Computed values

IrIn6Si2O8 in Fm-3m, -1.2% biaxial strain in the (001) plane / SevenNet-0 (machine-learned potential) / volume: 15.5 Å³ per atom
TiSi2-type RuAl2, +2% uniaxial deformation along [100], cell otherwise fixed / r²SCAN0 / calculated lowest direct band-gap energy E_dir: 2.492 eV
Eu2AgCuP2 in P-6m2 / PBEsol / highest spin moment of any atom: 6.548 μ_B
W3Re in Pm-3n / MACE-MPA-0 (machine-learned potential) / formation energy: 0.02 eV per atom
chalcopyrite BeGeP2, +3% [001] uniaxial strain / PET-OMat-S (machine-learned potential) / lowest optical phonon frequency at Γ (imaginary shown as negative): 137.8 cm-1
Y3AlN4 in Cm / r2SCAN / average Y-site bond length (4 nearest neighbors): 2.290 Å
BaSn2PAs in P4mm / BLYP / N(E) within ~0.2 eV of EF: 0.504 states/eV per atom
CdZnSe2 in P63mc, -3% biaxial strain in the (0001) plane / PBEsol / calculated lowest direct band-gap energy E_dir: 0.524 eV; vs experiment: unstrained CdZnSe2 (alloy, F-43m): band gap = 2.1 eV (experimental value quoted from Adachi's 2009 compilation)
ordered Ga0.5In0.5Sb in C2/m / LDA / lowest optical phonon frequency at Γ (imaginary shown as negative): 28.31 cm-1
Sn2Ge5Te7 in C2/m / PET-OMAD-S (machine-learned potential) / lowest optical phonon frequency at Γ (imaginary shown as negative): -51.74 cm-1
Li4MnCo3O8 in R-3m / r2SCAN (remark: doubtful: it includes the strain energy of another functional's geometry) / formation energy: -1.70 eV per atom
BaSnP2O8 in C2/m, -4.5% uniaxial deformation along [010], cell otherwise fixed / PBE / strain energy: 19.37 meV atom⁻¹ / uniaxial stress (tension positive): -9.249 GPa
NaTi2O3 in P-3m1, -3.6% uniaxial strain along [11-20], other dimensions held / PBE / N(E) within ~0.2 eV of EF: 0.318 states/eV per atom / strain energy: 13.21 meV atom⁻¹ / uniaxial stress (tension positive): -11.27 GPa
Ti2ZrMoSi4 in Pm / MACE-MPA-0 (machine-learned potential) / lowest optical phonon frequency at Γ (imaginary shown as negative): 120.7 cm-1
skutterudite IrSb3 / PBE / B0: 98 GPa; vs experiment: bulk modulus = 105 GPa (skutterudite, powder, 298 K, Birch fit below 10 GPa, B0' fixed at 6, high-pressure XRD)
ordered Hf0.25Zr0.25Ti0.5O2 in C222 / PBE / longest Ti bond length in the first coordination shell: 1.995 Å